Calculations on rhombohedral Sb in R-3m (-2.25% uniaxial strain along [1-100]) with LDA (remark: doubtful) yield a density of states within about 0.2 eV of the Fermi energy of 0.113 states/eV per atom. Experiment gives unstrained Nb1 P1 (I41md) a highest zone-centre phonon of 391 cm⁻¹ (single crystal, Raman at room temperature). With optB88-vdW, we obtain for Nb1 P1 in P-6m2 (-1.5% biaxial strain in the (10-10) plane) (remark: without LO-TO splitting) a maximum zone-center phonon frequency (no LO-TO splitting) of 372 cm^-1. With GFN1-xTB (tight binding), we obtain for Ga1 In5 N6 in P31m a V/N of 16.5 Å³/atom. With revPBE+D3(BJ), we obtain for Ga1 N1 a min. optical phonon freq. at Γ (imag. as negative) of 169.1 cm^-1. Calculations on Al5 Cu1 Ni4 in P4/m with GGA-PBEsol (remark: doubtful: the average over energy may be far from the value at the Fermi level itself, and can even change the other way) yield a density of states within about 0.2 eV of the Fermi energy of 0.347 states/eV per atom. With SevenNet-l3i5 (machine-learned potential), we obtain for Cu2 O4 Sn1 in Fd-3m a min. optical phonon freq. at Γ (imag. as negative) of 41.33 cm^-1. With PET-OMat-S (machine-learned potential), we obtain for Cu1 Ir1 in P-6m2 (+2.25% biaxial strain in the (0001) plane, other dimensions held) a min. optical phonon freq. at Γ (imag. as negative) of 91.08 cm^-1. Calculations on CuAl2 in I4/mmm (on the lattice of RuAl2) with GGA-PBEsol yield an average nearest-neighbor distance ⟨d_NN⟩ of 2.577 angstrom and an average distance from the Cu site to its 14 nearest neighbors of 2.776 angstrom.